Ta3NbS8 (P-3m1); r²SCAN+D3(BJ); density of states N(E) averaged over approximately EF ± 0.4 eV 0.466 states/eV per atom; ω_max(Γ) of the simulation cell 383.1 cm-1; formation energy referenced to the P-3m1 phases of TaS2 and NbS2 -2.586 meV/atom
(110) rock-salt SrO surface, film thickness 5.4 Å; DFT (LDA); surface energy σ 1.56 J m-2
(110) Ru2FeSi surface (Fm-3m), film thickness 4.2 Å; DFT-PBE; density of states N(E) averaged over approximately EF ± 0.2 eV 1.299 states/eV per atom; spin polarisation of the electronic states near the Fermi level 20.93 %; max. atomic spin moment ms 2.985 μ_B
galena (PbS) (Fm-3m), (110) facet, film thickness 10.6 Å; DFT-PBE; ionisation energy 4.33 eV; vs experimental value: PbS (Fm-3m): ionisation energy = 5 eV (photoemission threshold)
SnGe4Se2Te3 (Cm), As replacing Se (site 2 of 2), 1 of 6 replaced; DFT-PBEsol; lattice parameter a 7.262 Å; lattice parameter b 4.098 Å; unit-cell parameter c 16.93 Å; mean distance between the dopant and its 6 nearest neighbours 2.739 Å; ΔV_atom/V_atom -1.422 %
SiGe7 (P-43m); B3LYP; computed energy gap 0.91 eV
SrPdPt (Imma); DFT-r2SCAN; formation energy per atom -0.82 eV per atom
SnSi5 (Imm2); SCAN; computed max. energy gap near EF 0.537 eV; computed HOMO-LUMO gap 0.537 eV
HfZr3O8 (Pmm2), neutral vacancy on the O sublattice (site 6 of 6), simulation box of 24 atoms; HSE06@PBE; computed max. energy gap near EF 3.471 eV; computed HOMO-LUMO gap 1.966 eV
(100) Ti4CN surface (I-4m2), film thickness 4.2 Å; DFT (LDA); surface energy σ 2.26 J m-2
HfZrS3Te (P3m1), neutral S vacancy (site 1 of 3), 24-atom cell, from the pure elements; optB88-vdW (remark: doubtful: it includes the strain energy of another functional's geometry); E_f 4.63 eV
ZnSe, (10-10) film, about 14 Å thick; DFT-PBEsol; ionisation energy 5.65 eV
(0001) alpha-quartz SiO2 surface, film thickness 11.0 Å; Vashishta (force field); surface energy σ 0.35 J m-2; vs experimental value: SiO2 (quartz, P3121): mean surface energy = 0.78 J/m² (powder)
(11-20) wurtzite SiC surface, 9.2 Å layer with hydrogen surface passivation; HSE06@PBE; computed energy gap 3.81 eV; vs experimental value: bulk SiC (P63mc): band gap = 3.33 eV (optical)
InSe, sheet; DFT-PBEsol; conduction band minimum below the vacuum level 4.09 eV
Zr3TiSe8 (Pmm2); PET-OMAD-S+D3(BJ) (machine-learned potential); formation energy per atom -1.12 eV per atom
(11-20) NiAs-type VP surface, film thickness 12.4 Å; DFT-r2SCAN; workfunction 4.61 eV
(100) TiVO4 surface (I-4m2), film thickness 7.5 Å; DFT-r2SCAN; max. atomic spin moment ms 0.843 μ_B
(110) chalcopyrite CuGaSe2 surface (I-42d), film thickness 7.9 Å; DFT-PBEsol; ionisation energy 5.18 eV
(11-20) hexagonal InN surface, film thickness 7.1 Å; HSE06+D3(BJ); computed minimum direct energy gap 1.405 eV; vs experimental value: bulk InN (P63mc): band gap = 0.7 eV (approximate)
Zr2Nb3CN4 (Cm); DFT-PBEsol; density of states N(E) averaged over approximately EF ± 0.4 eV 0.353 states/eV per atom
In2GaAlN4 (Cm); GFN1-xTB (tight binding); V/N 14.8 Å3/atom
marcasite-type FeP2 (Pnnm), (010) surface, 14.1 Å film; r²SCAN+rVV10 (remark: doubtful); conduction band minimum below the vacuum level 5.22 eV
Pb3BaHF7 (Amm2); DFT-PBEsol; me* 0.94 mₑ
LaScTa2O8 (I-4); DFT-PBE; mass density 7.290 g/cm3; mean nearest-neighbor separation 1.973 Å; lattice parameter a 5.257 Å; unit-cell parameter c 11.11 Å; average distance d_avg from Ta to the 4 nearest atoms 1.894 Å
Mg2Zn4S3Te3 (Cm), Au replacing Zn (next to 1 S and 3 Te), 1 of 12 replaced; DFT-PBEsol; substitution energy 1.49 eV
InBi, (100) film, approximately 10 Å thick, with Sb on the outermost Bi sites; RPBE; workfunction 3.93 eV
Bi2S2BrCl (Pmn2_1); PBE+D3(BJ); formation energy per atom -0.76 eV per atom
CuCrS2 (R3m); revTPSS; max. atomic spin moment ms 2.873 μ_B; vs experimental value: ordered moment = 2.37 μB (for Cr, by neutron diffraction)
TaWMoP3 (P3m1); DFT-PBE; density of states N(E) averaged over approximately EF ± 0.4 eV 0.422 states/eV per atom
LiCuHgI4 (P222); PBE+D3(BJ); vL (polycrystal) 2.317 km s⁻¹; speed of sound (shear waves, polycrystal) 1.152 km s⁻¹; Debye temperature from elastic constants 119.0 K
(10-10) Cs2ZrF6 surface (P-3m1), film thickness 5.4 Å; HSE06@PBE; computed energy gap 8.36 eV